First-principles data

orthorhombic WMoS4 (space group Pmmn, #59) by r2SCAN+rVV10 → calculated smallest direct gap 1.668 eV [experiment: WMoS4 (alloy, P63/mmc): smallest direct gap 1.85 eV (photoluminescence)]
tetragonal W2Mo (space group I4/mmm, #139), (001) surface plane, slab thickness = 18.9 Å by DFT-PBEsol → specific surface energy 4.37 J m⁻²
gallium monosulfide, V_S[0] center in a sheet, 36 atoms per supercell by DFT-PBE → thickness between the outermost atoms 4.869 angstrom, mean radial displacement of the defect's first coordination shell (positive outward) -0.224 angstrom, maximum change in position of a host atom 0.266 angstrom
Mg3CoSi2O8 (space group Pmc21) by LAK → total magnetic moment per atom 0.21 Bohr magnetons per atom
InAlN2 (space group P3m1), (11-20) surface, 8.2 Å film by PBE0@PBE → E_vac − E_CBM 3.61 eV
orthorhombic HfTaSi (space group Fmmm, #69) by DFT-PBE → formation enthalpy -0.64 eV atom⁻¹
rhombohedral SbScSe2Te (space group R3m, #160), Br_Te center, sublattice concentration 1/7 by PBE+D3(BJ) → cell parameter a 3.969 angstrom, lattice parameter c 28.69 angstrom, average nearest-neighbor distance at the 3-coordinate dopant site 2.761 angstrom, relative variation of the volume per atom -0.490 %
beta-MnO2 (space group P42/mnm) by DFT-PBEsol (remark: not the ground state) → maximum site-projected spin moment 2.694 Bohr magnetons [experiment: ordered moment 2.34 μB (rutile, for Mn, neutron scattering)]
orthorhombic Pb4SnSeTe2S2 (space group Imm2, #44) by DFT-PBE → average distance between S and its 6 nearest neighbours 3.086 angstrom
fcc nickel, Ru_Ni center, sublattice concentration 1/27 by SCAN (remark: doubtful) → net spin magnetic moment per cell 20.21 Bohr magnetons
trigonal InGaPAs (space group P3m1, #156), (11-20) surface plane, slab thickness = 4.1 Å by DFT-PBE → average nearest-neighbor distance ⟨d_NN⟩ 2.400 angstrom, film thickness measured between the outermost atomic centers 2.540 angstrom, shortest interatomic contact 2.331 angstrom
thortveitite-type cadmium diarsenate, (110) surface plane, slab thickness = 10.9 Å by PBE+D3 (remark: doubtful: it includes the strain energy of another functional's geometry) → specific surface energy 0.51 J m⁻²
cubic Nb3W5 (space group Im-3m, #229) by DFT-PBE → average volume per atom 16.8 Å³/atom
rhombohedral GeSb2Se4 (space group R3m, #160), free-standing 2D crystal, 1-layer slab by DFT-HSE06 → calculated smallest direct gap 0.621 eV
rhombohedral Ga3Ge2 (space group R-3m, #166), (10-11) surface plane, slab thickness = 7.9 Å by DFT-PBE → specific surface energy 0.34 J m⁻²
wurtzite GaP (space group P63mc), (10-10) surface, 13.3 Å film by PW91 → specific surface energy 0.64 J m⁻² [experiment: GaP (zinc-blende, F-43m): surface energy 1.9 J/m² ((110) face)]
tetragonal Fe2Co3Ni3 (space group P4mm, #99) by SevenNet-l3i5 (machine-learned potential) → formation enthalpy -0.05 eV atom⁻¹
monoclinic Hf3S4Se2 (space group C2/m, #12) by PET-OMAD-S+D3(BJ) (machine-learned potential) → isotropic shear modulus μ (Hill approximation) 32.98 GPa, Young's modulus (Voigt–Reuss–Hill average) 79.53 GPa, isotropic Poisson ratio (VRH) 0.206
hexagonal IrCu (space group P-6m2, #187), (11-20) surface plane, slab thickness = 6.6 Å by DFT-PBE → calculated band gap 0.00 eV
A15 Zr3Au (space group Pm-3n), neutral C interstitial, 32-atom cell, Zr-rich by DFT-PBE → ΔE_f 1.20 eV
CaBi2 (space group Cmcm), (001) surface, 9.0 Å film by DFT-r2SCAN → density of electronic states g(E) within roughly 0.2 eV on either side of the Fermi level 0.482 states/eV per atom
trigonal InGaN2 (space group P3m1, #156), P_N center (site 2 of 6), sublattice concentration 1/18 by AM05 (remark: doubtful: it includes the strain energy of another functional's geometry) → ΔE_sub 1.94 eV
rhombohedral LiSbS3 (space group R3c, #161), V_S[0] center, 30 atoms per supercell by HSE06@PBE → calculated largest energy gap near the Fermi level 0.718 eV, calculated E_LUMO − E_HOMO 0.718 eV
rhombohedral Ga5P3As2 (space group R3m, #160), (11-20) surface plane, slab thickness = 4.0 Å by DFT-PBE → IP 5.45 eV
monoclinic TaNb5N6 (space group Cm, #8), Sn_Nb center (site 1 of 5), sublattice concentration 1/15 by DFT-r2SCAN → ΔE_sub 5.50 eV
BaHg (space group Pm-3m), (110) surface, 17.3 Å film by PW91 (remark: doubtful: it includes the strain energy of another functional's geometry) → specific surface energy 0.42 J m⁻²
rhombohedral GeSiCSn (space group R3m, #160), V_Si[0] center, 28-site supercell, all Δμ = 0 relative to the elemental phases by DFT-PBE → ΔE_f 2.28 eV
tetragonal YSc2InN4 (space group I4/mmm, #139), Pb_Sc center, sublattice concentration 1/8 by r2SCAN+rVV10 (remark: doubtful: the moment doesn't fit the electron count, so bands are partly filled on this k-mesh) → net spin magnetic moment per cell 0.869 Bohr magnetons, maximum site-projected spin moment 0.135 Bohr magnetons
tetragonal Ga4PAs2Sb (space group P-42m, #111) by PET-OMat-S (machine-learned potential) → elastic constant C44 48.12 GPa, isotropic Poisson ratio (VRH) 0.232, Vickers hardness (empirical model) 5.650 GPa, polycrystalline longitudinal elastic wave velocity v_l 4.673 km/s, isotropic aggregate V_S 2.759 km/s, Debye temperature from elastic constants 313.1 K
β-Si3N4 (space group P63/m), (0001) surface, 7.3 Å film by DFT-PBE → E_vac − E_CBM 3.82 eV [experiment: Si3N4 (amorphous): electron affinity 2.1 eV]
orthorhombic TiPtSi (space group Pnma, #62) by AM05 (remark: doubtful: it includes the strain energy of another functional's geometry) → formation enthalpy -1.08 eV atom⁻¹
Al5GaSe4S2, free-standing 2D crystal by DFT (LDA) (remark: doubtful) → IP 6.12 eV